crystal  space group  system  theory  remark  result  expt.
La2Co3  Cmce  biaxially strained by -1% in the (001) plane  MACE-MPA-0 (machine-learned potential)  -  volume 19.1 Å³ per atom  unstrained La2Co3 (Cmce): volume 19.59 Å³/atom (diffraction)
BaSnZr2O6  I-42m  -  MACE-MPA-0 (machine-learned potential)  without LO-TO splitting  highest zone-center phonon frequency 744 cm⁻¹  -
TaNbCN  Cm  uniaxial strain ε = -1.2% along [100]  PET-MAD-S 1.6 (machine-learned potential)  -  volume 11.1 Å³ per atom  -
ZnCdSSe  Pm  +2% uniaxial strain along [010]  PBE  -  hole mass (harmonic mean over directions) 0.265 m_e; energy relative to the unstrained cell 1.677 meV/atom; uniaxial stress, positive in tension 1.161 GPa  -
HfNbC2  R-3m  -  r2SCAN  -  density 10.38 g/cm³; mean distance to the nearest neighbour 2.271 Å; lattice constant a 3.223 Å; lattice constant c 31.52 Å; mean distance from the Hf site to its 6 nearest neighbours 2.297 Å  -
ZnSO4  I-4  -  PBEsol  -  density 2.948 g/cm³; mean distance to the nearest neighbour 1.560 Å; lattice constant a 4.926 Å; lattice constant c 7.493 Å; mean distance from the Zn site to its 4 nearest neighbours 1.939 Å  ZnSO4 (orthorhombic, Pnma): density 3.8 g/cm³ (298 K)
ZnCdSn2O4  Amm2  -  PBE  -  volume 16.0 Å³ per atom  -
wüstite (FeO)  -  input structure in space group R-3m  MACE-MPA-0 (machine-learned potential)  -  volume 11.1 Å³ per atom  volume 10.12 Å³/atom (298 K, diffraction)
ZrPtS4  P2/m  uniaxial strain ε = +2% along [010]  PBE+D3(BJ)  doubtful: the result may have an error that comes from the set-up or the analysis  mean electron effective mass 0.43 electron masses  -
Ga3P2As  P3m1  -  GFN1-xTB (tight binding)  without LO-TO splitting  highest zone-center phonon frequency 327 cm⁻¹  -
Lu2Fe17C3  R-3m  -  PBE  -  volume 12.0 Å³ per atom  -
CsTaTe3  P63/mmc  -  r2SCAN  -  density 6.178 g/cm³; mean distance to the nearest neighbour 3.041 Å; lattice constant a 8.244 Å; lattice constant c 6.363 Å; mean distance from the Te site to its 2 nearest neighbours 2.796 Å  -